Computed values

At the AM05 level, orthorhombic ordered In<sub>0.5</sub>Al<sub>0.5</sub>BP<sub>2</sub> (space group Pmm2) shows a cell volume per atom of 16.9 Å³/atom.
At the r2SCAN level, trigonal TaNb<sub>2</sub>SiC<sub>4</sub> (space group P3m1) (at 4.5 GPa) shows a cell volume per atom of 12.9 Å³/atom.
According to HSE06, tetragonal Hf<sub>2</sub>WPd (space group P4/mmm) (+4.5% uniaxial strain along [110]) has a cell volume per atom of 18.6 Å³/atom.
According to MACE-MPA-0 (machine-learned potential), Na2PbHgCl6 (space group R3) (+1.5% uniaxial strain along [1-100]) has a cell volume per atom of 28.3 Å³/atom.
According to PBEsol, rhombohedral KRb₂Cu₃P₂ (space group R3̄m) has a cell volume per atom of 24.3 Å³/atom.
According to PET-MAD-S 1.6 (machine-learned potential), orthorhombic CaAg<sub>4</sub>P<sub>2</sub> (space group Cmmm) (+1.6% biaxial strain in the (001) plane) has a cell volume per atom of 18.8 Å³/atom.
At the rVV10 level, tetragonal NiGe (nickel germanide) (space group P4/nmm) (-3% biaxial strain in the (110) plane) shows a cell volume per atom of 13.2 Å³/atom. As measured, unstrained NiGe (Pnma) has a volume of 13.40 Å³/atom (diffraction).
At the r2SCAN level, beta-platinum(II) iodide (space group P2<sub>1</sub>/c) shows a cell volume per atom of 34.9 Å³/atom.
At the mBEEF level, IrCo3Al4 (space group P4/mmm) shows a cell volume per atom of 11.7 Å³/atom.
According to OFR2, orthorhombic ordered InP<sub>0.2</sub>As<sub>0.2</sub>Sb<sub>0.6</sub> (space group Imm2) (at 1 GPa) has a cell volume per atom of 30.6 Å³/atom.
According to PET-OMAD-S (machine-learned potential), orthorhombic InNbO<sub>4</sub> (indium niobate) (space group Cmcm) has a cell volume per atom of 14.8 Å³/atom. Experiment gives InNbO4 (P2/c) a volume of 11.96 Å³/atom (diffraction).
At the HSE06+D3(BJ) level, rhombohedral MgTe (magnesium telluride) (space group R-3m) (+1% biaxial strain in the (0001) plane) shows a cell volume per atom of 30.9 Å³/atom. Experimentally, unstrained MgTe (P63mc) has a volume of 32.42 Å³/atom (diffraction).
At the PBEsol level, monoclinic Si<sub>2</sub>S<sub>3</sub>O (space group C2) (+1% biaxial strain in the (010) plane) shows a cell volume per atom of 20.5 Å³/atom.
According to HSE03, rhombohedral Nb<sub>2</sub>Ru<sub>3</sub>Co (space group R-3m) has a cell volume per atom of 14.4 Å³/atom.
According to PBEsol, cubic NbCoSi (space group F-43m) (+4.5% uniaxial strain along [111]) has a cell volume per atom of 14.7 Å³/atom.
According to r2SCAN, hexagonal TiNbSnC (space group P-6m2) has a cell volume per atom of 15.3 Å³/atom.